DFT results

Calculations on PbB2SnO6 (R-3) with r²SCAN yield a m_e* of 0.52 m₀.
Calculations on trigonal ordered Zn0.875Hg0.125Se0.875Te0.125 (P3m1) (+1% uniaxial strain along [0001]) with HSE yield a calculated minimum direct band gap of 1.024 eV, an E_strain of 0.692 meV atom⁻¹ and an applied uniaxial stress (σ > 0 for tension) of 0.972 GPa.
With SevenNet-l3i5 (machine-learned potential), we obtain for monoclinic Mo2WGa3O12 (C2/m) a G_VRH of 75.89 GPa, a polycrystalline Young's modulus (Hill) of 199.4 GPa, a Poisson's ratio from the Hill-averaged bulk and shear moduli of 0.314, an isotropic aggregate V_P of 6.590 km s⁻¹, a shear sound speed (polycrystalline) of 3.432 km s⁻¹ and an elastic Debye temperature θ_D of 512.2 K.
Calculations on tetragonal Fe4CoPd2Ni (I4/mmm) (+1.2% biaxial strain in the (001) plane) with DFT-LDA yield a calculated energy gap of 0.00 eV.
Calculations on tetragonal CaTiO3 (I4/mcm) (+0.75% uniaxial strain along [110]) with GGA-PBEsol yield an average volume per atom of 11.1 Å^3/atom. As measured, unstrained CaTiO3 (I4/mcm) has a volume of 11.76 Å³/atom (298 K, diffraction).
With MACE-MPA-0 (machine-learned potential), we obtain for SrNi3O4 (Cmmm) a bulk modulus B_0 of 63 GPa.
With DFT-LDA, we obtain for ZnAs2Te (R3m) an average volume per atom of 24.6 Å^3/atom.
With r²SCAN, we obtain for monoclinic ordered Cs2Mg0.5Cd0.5Ge (C2/m) (on the lattice of Cs4MgCdPb2) a calculated minimum direct band gap of 0.262 eV.
Calculations on CSi7 (R-3m) with GGA-PBEsol yield an average volume per atom of 18.4 Å^3/atom.
Calculations on triclinic ordered ZnSi0.75Ge0.25O3 (P-1) (at 10 GPa) with r²SCAN yield an average volume per atom of 8.2 Å^3/atom.
With GGA-PBEsol, we obtain for tetragonal TiAg (P4/mmm) a N(E) within ~0.4 eV of E_F of 1.187 states/eV per atom and a relative energy E_rel (reference: R-3m ordering) of -70.38 meV atom⁻¹.
Calculations on trigonal ScCsSe2O8 (P-3m1) (on the lattice of ScTlSe2O8) with MS2 yield a m_e* of 0.62 m₀.
Calculations on 1T-PtSe2 (P-3m1) with r2SCAN+D3(BJ) yield an average volume per atom of 21.0 Å^3/atom. Experimentally, it has a volume of 20.18 Å³/atom (diffraction).
With HSEsol, we obtain for trigonal Be3Zn3SeTe5 (P3m1) a m_e* of 0.21 m₀.
With PET-OMat-S (machine-learned potential), we obtain for orthorhombic Ru2Ni3 (Immm) (remark: without LO-TO splitting) a highest Γ-point phonon frequency of 248 cm^-1.
Calculations on Li2Sn2Te3 (P21/c) with GGA-PBEsol yield a mean bond length between the Li site and its 7 nearest neighbours of 3.011 Å.